Computed values

Q: What does PET-MAD-S 1.6 (machine-learned potential) give for In6Se7 [P21/m]?
A: The V/N is 26.3 A^3/atom.
In experiments on In6Se7 (P21), the volume is 25.55 Å³/atom (diffraction).

Task: estimate the PET-OMat-S+D3(BJ) (machine-learned potential) result for Hg<sub>2</sub>ZnTe<sub>3</sub> [C2] (-0.5% strain applied along the [100] axis).
Answer: V/N 28.8 A^3/atom

Q: What does DFT-PBEsol give for ZnGa<sub>2</sub>SiO<sub>6</sub> [P4/mmm]?
A: The volumetric mass density is 5.543 g/cm3, the average nearest-neighbor distance is 1.917 Å, the a-axis length is 3.586 Å, the cell parameter along the c axis is 7.664 Å and the Ga-site bond length averaged over the 12 nearest neighbours is 2.606 Å.

Task: estimate the DFT (LDA) result for LaNiGa<sub>2</sub> [Cmmm] (biaxially strained by +1.5% in the (001) plane).
Answer: a-axis length 4.221 Å, unit-cell edge length b 17.51 Å, cell parameter along the c axis 4.100 Å, volumetric mass density 7.388 g/cm3, average nearest-neighbor distance 2.602 Å and smallest first-neighbour distance of nickel 2.401 Å

Q: What does PET-MAD-S 1.6 (machine-learned potential) give for InGaN<sub>2</sub> [P-4m2]?
A: The lowest ω<sub>opt</sub>(Γ) (< 0 if imaginary) is 152.2 cm-1.

Q: What does vdW-DF-cx give for Ca<sub>2</sub>SnO<sub>4</sub> [Pbam] (-0.5% strain applied along the [001] axis)?
A: The computed direct gap E<sub>g</sub>,dir is 2.753 eV.
In the lab, unstrained Ca2SnO4 (Pbam) shows a band gap of 5.05 eV.

Q: What does PBE+D3(BJ) give for GaAlBP3 [P63mc]?
A: The density of states within about 0.4 eV of the Fermi energy is 0.339 states/eV per atom.

Q: What does DFT-PBE give for MoPtNi [Imm2] (+2% strain along the [001] axis, no transverse cell relaxation)?
A: The density of states within about 0.2 eV of the Fermi energy is 0.695 states/eV per atom and the ⟨v<sub>F</sub>⟩ is 4.110 10⁵ m/s.

Q: What does DFT-PBE give for SrZrO<sub>3</sub> [Pm-3m] (external pressure of 12 GPa)?
A: The isotropic Poisson ratio (VRH) is 0.281, the polycrystalline longitudinal elastic wave velocity v<sub>l</sub> is 7.846 km/s, the transverse acoustic velocity v<sub>T</sub> in polycrystalline form is 4.330 km/s and the Debye temperature from elastic constants is 602.2 K.
In experiments on SrZrO3 (Pnma) at ambient pressure, the Poisson's ratio is 0.25.

Task: estimate the DFT-PBE result for CoNiO<sub>2</sub> [P2/m] (biaxially strained by +0.8% in the (100) plane).
Answer: largest on-site spin moment 2.410 μB, energy relative to the unstrained structure 0.741 meV/atom and mean in-plane stress σ<sub>∥</sub> (positive = tensile) 1.867 GPa

Task: estimate the DFT-PBEsol result for V<sub>2</sub>Se<sub>5</sub> [Pbam].
Answer: volumetric mass density 5.234 g/cm3, average nearest-neighbor distance 2.348 Å, a-axis length 7.002 Å, unit-cell edge length b 9.084 Å, cell parameter along the c axis 4.955 Å and shortest interatomic distance involving V 2.274 Å

Task: estimate the DFT-PBEsol result for Cr<sub>3</sub>CuZn<sub>4</sub> [Im-3m].
Answer: magnetization M 0.00 μB/atom

Q: What does DFT-PBE give for PbZnSSe [P-6m2] (on the lattice of SnZnSSe)?
A: The computed direct gap E<sub>g</sub>,dir is 0.971 eV.

Task: estimate the DFT-PBE result for zinc-blende ZnS [F-43m] (-1% uniaxial strain along [110]).
Answer: energy relative to the unstrained structure 0.646 meV/atom and σ (uniaxial, tension positive) -0.916 GPa

Task: estimate the DFT-PBEsol result for Sc2GaAlO6 [Cm] (+1.5% uniaxial strain along [100], other dimensions held).
Answer: average nearest-neighbor distance 1.930 Å, smallest first-neighbour distance of aluminum 1.918 Å and largest Al–ligand distance in the first coordination shell 2.020 Å

Task: estimate the DFT-PBEsol result for Sr2RuSnO6 [C2/m] (+1% uniaxial strain along [100], other dimensions held).
Answer: density of states within about 0.2 eV of the Fermi energy 0.492 states/eV per atom, spin polarisation in the vicinity of the Fermi level -99.29 %, largest on-site spin moment 1.373 μB, energy relative to the unstrained structure 0.869 meV/atom and σ (uniaxial, tension positive) 2.531 GPa

Task: estimate the PET-OMAD-S (machine-learned potential) result for B5AsSb4 [R3m].
Answer: formation enthalpy 0.32 eV per atom

Task: estimate the HSE06@PBE result for Bi<sub>2</sub>Te<sub>3</sub> [R-3m].
Answer: computed bandgap energy 0.51 eV
As measured, it has a band gap of 0.15 eV (0 K).

Q: What does PET-OMat-S (machine-learned potential) give for Ni<sub>3</sub>Cu<sub>3</sub>Sn<sub>2</sub> [Pmm2]?
A: The formation enthalpy is -0.08 eV per atom.

Task: estimate the DFT-r2SCAN result for anti-CdCl2-type Cs<sub>2</sub>O [R-3m] (external pressure of 6 GPa).
Answer: average electron effective mass 0.51 m0

Task: estimate the DFT-r2SCAN result for Ga<sub>2</sub>PSb [P3m1].
Answer: V/N 24.4 A^3/atom

Task: estimate the MACE-MPA-0 (machine-learned potential) result for SrTiRu<sub>2</sub>Si<sub>2</sub> [P4mm].
Answer: lowest ω<sub>opt</sub>(Γ) (< 0 if imaginary) 86.73 cm-1

Q: What does DFT-PBEsol give for KSnF<sub>3</sub> [Pm-3m]?
A: The refractive index difference n<sub>e</sub> − n<sub>o</sub> is 0.000.

Q: What does DFT-PBEsol give for In2NP [P3m1]?
A: The V/N is 20.1 A^3/atom.

Q: What does DFT-PBE give for Li<sub>6</sub>TeO<sub>6</sub> [R-3] ((0001)-plane biaxial strain: +3.6%, cell clamped out of plane)?
A: The mean in-plane stress σ<sub>∥</sub> (positive = tensile) is 5.635 GPa.

Task: estimate the DFT-PBE result for NaNO<sub>3</sub> [R32].
Answer: computed direct gap E<sub>g</sub>,dir 3.349 eV

Task: estimate the PBE+U result for CaNi<sub>2</sub>V<sub>2</sub>O<sub>8</sub> [R-3].
Answer: formation enthalpy -2.19 eV per atom

Task: estimate the GFN1-xTB (tight binding) result for SnSi<sub>4</sub>C<sub>5</sub> [R3m] (-0.8% strain applied along the [0001] axis).
Answer: V/N 11.6 A^3/atom

Task: estimate the DFT-PBE result for BaPbFeBiO6 [F-43m] (spins ferromagnetic) (remark: doubtful).
Answer: density of states within about 0.4 eV of the Fermi energy 0.173 states/eV per atom and spin polarisation in the vicinity of the Fermi level -63.04 %

Task: estimate the SevenNet-0 (machine-learned potential) result for MgCuO2 [Pm].
Answer: Voigt–Reuss–Hill shear modulus 15.58 GPa, modulus of elasticity (Hill average) 44.41 GPa, isotropic Poisson ratio (VRH) 0.425, polycrystalline longitudinal elastic wave velocity v<sub>l</sub> 5.493 km/s, transverse acoustic velocity v<sub>T</sub> in polycrystalline form 1.985 km/s and Debye temperature from elastic constants 288.6 K

Task: estimate the r2SCAN+D3(BJ) result for Na2La2Sn3O10 [I4/mmm].
Answer: V/N 13.9 A^3/atom

Task: estimate the DFT-PBE result for ScGaAl<sub>4</sub>N<sub>6</sub> [Cm].
Answer: computed direct gap E<sub>g</sub>,dir 3.435 eV